Calculated properties

compound & symmetry & system & expt. & functional & remark & result \\
\hline
CsRbAg$_{6}$Se$_{4}$ & Cm & - & - & GGA-PBEsol & - & formation energy from the elements -0.42 eV per atom \\
BaCa$_{3}$O$_{12}$ & C2 & - & - & GGA-PBEsol & - & volume per atom 13.2 A^3/atom \\
BeMn3Te4 & P-4m2 & +2.25% uniaxial strain along [110], other dimensions held & - & HSE & - & net spin moment 0.00 Bohr magnetons per atom \\
Co$_{2}$NiAl & Fm$\bar{3}$m & +0.8% uniaxial strain along [111] & - & MEAM (force field) & - & elastic strain energy 0.807 meV/atom; uniaxial tensile stress (negative in compression) 2.826 GPa \\
Pu$_{3}$Ga & P4mm & - & Pu3Ga (Pm-3m): formation enthalpy -158.2 kJ/mol (solution calorimetry) & rev-vdW-DF2 & doubtful: it includes the strain energy of another functional's geometry & formation energy from the elements -0.42 eV per atom \\
Ir2Se3 & R-3m & - & - & rev-vdW-DF2 & - & DOS near E$_{F}$ (about ±0.2 eV) 0.781 states/eV per atom \\
Sr$_{2}$Y$_{2}$O$_{5}$ & P4/mmm & - & - & HISS & - & electron effective mass m* 0.40 mₑ \\
Mn$_{2}$Ag$_{2}$AsS$_{6}$ & C2/m & spins ferromagnetic & - & DFT-LDA & - & net spin moment 0.39 Bohr magnetons per atom \\
HfMnAu6 & C2/m & - & - & HSEsol & - & DOS near E$_{F}$ (about ±0.2 eV) 0.260 states/eV per atom; near-E$_{F}$ spin polarization 3.96 %; largest atomic spin magnetic moment 4.574 μ_B \\
Cd$_{2}$NiO$_{3}$ & P$\bar{3}$m1 & spins up-up-down-down & - & MS-PBEl & - & largest atomic spin magnetic moment 1.632 μ_B; total energy relative to the ferromagnetically initialised calculation 3.562 meV per Ni atom \\
Ta$_{2}$CrTe$_{6}$ & C2/m & - & - & rVV10 & - & net spin moment 0.31 Bohr magnetons per atom \\
AuSb$_{3}$O$_{6}$ & P2/m & - & - & GGA-PBEsol & doubtful: the gap is so narrow that the bands may be inverted & electron effective mass m* 0.93 mₑ \\
Sr$_{2}$FeAsO$_{6}$ & I4/m & spins alternating (101) planes & - & evGW@r2SCAN & - & threshold energy for strong absorption (10 per micrometer) 5.497 eV; R(589 nm) 12.81 %; n(589 nm) 2.115; extinction coefficient k at 589 nm 0.000; n(193 nm) 2.658; extinction coefficient k at 193 nm 1.407 \\
TiZr$_{3}$SSe$_{7}$ & P3m1 & - & - & HSE06+D3(BJ) & - & computed lowest direct bandgap 0.897 eV \\
LaZrNO$_{2}$ & Imma & - & - & GGA-PBEsol & - & volume per atom 13.9 A^3/atom \\
Mg$_{4}$Pd$_{3}$Cu & Cmcm & - & - & r2SCAN+D3(BJ)+SOC & doubtful: it includes the strain energy of another functional's geometry & relative energy vs. I4/mmm ordering 0.767 meV/atom \\